First-principles data

Crystal & Space group & Case & Functional & Remark & Volume [Å³ per atom] & experimental value \\
\hline
rhombohedral Ti$_4$HfCN$_4$ & R3m & ε$_{biax}$ = -2.25% in the (0001) plane & GFN1-xTB (tight binding) & - & 9 & - \\
orthorhombic ScGeSbTe$_4$ & Cmme & ε$_{biax}$ = -0.8% in the (001) plane & MACE-MPA-0 (machine-learned potential) & - & 30 & - \\
rhombohedral HgSnN$_2$ & R3m & - & PET-MAD-S 1.6 (machine-learned potential) & - & 16 & - \\
hexagonal ordered W$_{0.375}$Mo$_{0.625}$N & P$\bar{6}$m2 & pressurized to 5 GPa & PBEsol & - & 10 & - \\
trigonal ordered Ga$_{0.5}$Al$_{0.5}$As & P3m1 & ε$_{biax}$ = +3.6% in the (0001) plane & CHGNet 0.3.0 (machine-learned potential) & - & 24 & - \\
rhombohedral IrCo & R$\bar{3}$m & - & PBEsol & not the ground state & 12 & - \\
Al2RuFeO6 & C2/m & - & MACE-MPA-0 (machine-learned potential) & - & 13 & - \\
monoclinic TaPtTe$_4$ & P2/m & - & PBE+D3(BJ) & - & 26 & - \\
Cu2CdSn & P-6m2 & +2.4% biaxial strain in the (11-20) plane & PBE & - & 19 & - \\
fcc Cu & - & - & rSCAN & - & 11 & volume = 11.83 Å³/atom (diffraction) \\
orthorhombic CoNiCu$_2$ & Pmm2 & - & PBE & - & 11 & - \\
monoclinic TaNS & P2$_1$/c & - & MACE-MPA-0 (machine-learned potential) & - & 14 & - \\
Cu2CoSnS4 & Fmm2 & +1% uniaxial strain along [001] & SevenNet-0 (machine-learned potential) & - & 20 & unstrained Cu2CoSnS4 (I-42m): volume = 19.63 Å³/atom (diffraction) \\
monoclinic MgPdTe$_4$ & P2$_1$/c & ε$_{biax}$ = +0.5% in the (010) plane & PBE & - & 29 & - \\
cubic ordered CdS$_{0.75}$Se$_{0.25}$ & P$\bar{4}$3m & -2% axial strain in the [110] direction & PET-OMAD-S (machine-learned potential) & - & 25 & - \\
orthorhombic ordered BaCd$_{0.5}$Hg$_{0.5}$O$_2$ & Pmn2$_1$ & - & PBEsol & - & 17 & - \\
MgGeO3 & R32 & -2.4% biaxial strain in the (0001) plane & SevenNet-l3i5 (machine-learned potential) & - & 10 & unstrained MgGeO3 (C2/c): volume = 10.88 Å³/atom (293 K, diffraction) \\
TiNbRu2 & P4/mmm & - & PBE & - & 15 & - \\
hexagonal ordered W$_{0.5}$Mo$_{0.5}$Te$_2$ & P$\bar{6}$m2 & - & rev-vdW-DF2 & - & 25 & - \\
monoclinic PNiSe$_3$ & C2/m & pressurized to 4.5 GPa & LDA & - & 18 & - \\
trigonal ordered GaP$_{0.5}$As$_{0.5}$ & P3m1 & - & PBE+D4 & - & 21 & - \\
orthorhombic CrFe$_2$ & Fmmm & ε$_{biax}$ = -0.5% in the (001) plane & SevenNet-l3i5 (machine-learned potential) & - & 11 & - \\
trigonal ordered W$_{0.5}$Mo$_{0.5}$S$_{1.5}$Se$_{0.5}$ & P3m1 & ε$_{biax}$ = +1% in the (0001) plane & GFN1-xTB (tight binding) & - & 18 & - \\
trigonal ordered Sc$_{0.5}$Al$_{0.5}$N & P3m1 & - & SevenNet-0 (machine-learned potential) & - & 13 & - \\
orthorhombic ordered Zr$_{0.75}$Ti$_{0.25}$O$_2$ & Amm2 & pressurized to 4 GPa & PBEsol & - & 11 & - \\
Co2AsBr & P3m1 & at 4 GPa & rVV10 & - & 18 & - \\
CuGeO2 & P4/nmm & - & rev-vdW-DF2 & - & 13 & - \\
monoclinic ZrNbRu$_2$Si$_2$ & Pm & - & PBEsol & - & 15 & - \\
CSi2N4 & P21/m & +1% uniaxial strain along [010] & GFN1-xTB (tight binding) & - & 9 & - \\
orthorhombic PrCoB$_4$ & Pbam & - & PBE & - & 10 & - \\
monoclinic BaBiO$_3$ & C2/m & -1% axial strain in the [010] direction & PBE & - & 17 & unstrained BaBiO3 (C2/m): volume = 16.51 Å³/atom (diffraction) \\
tetragonal CaHfNi$_2$C$_2$ & P$\bar{4}$m2 & ε$_{biax}$ = -3% in the (001) plane & LDA & - & 13 & - \\